DFT results

tetragonal GaAgPd2 (space group P4/mmm, tetragonal)
functional: DFT-HSE06
computed energy gap: 0.0 eV

TaTi (space group Pm-3m), 1 + 1 superlattice
functional: N12-SX
computed energy gap: 0.0 eV

orthorhombic TlF (space group Cmcm, orthorhombic)
functional: DFT-HSE06
computed energy gap: 2.8 eV

trigonal AlSn2Ni2 (space group P-3m1, trigonal)
functional: r2SCAN+rVV10
computed energy gap: 0.0 eV

Au4In4SnBi (space group P3m1), 1 + 1 superlattice
functional: TM
computed energy gap: 0.0 eV

orthorhombic ordered Zr0.5Ti0.5O2 (space group Pmma, orthorhombic), superlattice period 2 + 2
functional: DFT-HSE06
computed energy gap: 3.6 eV
experiment: Zr0.5Ti0.5O2 (alloy, Pbcn): band gap 3.65 eV (diffuse reflectance at room temperature)

orthorhombic ordered Hf0.5Zr0.5Ge (space group Pmc21, orthorhombic), superlattice period 2 + 2
functional: vdW-DF3-opt1
computed energy gap: 0.0 eV

tetragonal Cr2B (space group I4/mcm, tetragonal)
functional: mBEEF
computed energy gap: 0.0 eV
experiment: band gap 0 eV (tetragonal, metallic, no gap)

trigonal NbTaSc2N4 (space group P3m1, trigonal), superlattice period 3 + 3
functional: HSEsol+SOC
computed energy gap: 0.3 eV

hexagonal BiCu2Ba2As (space group P-6m2, hexagonal), superlattice period 1 + 1
functional: WC
computed energy gap: 0.0 eV

tetragonal SnPd4Ca2GeSi2 (space group P4mm, tetragonal), superlattice period 1 + 1
functional: DFT-PBEsol
computed energy gap: 0.0 eV

monoclinic SnRhS (space group P21/c, monoclinic)
functional: vdW-DF-C09
computed energy gap: 0.2 eV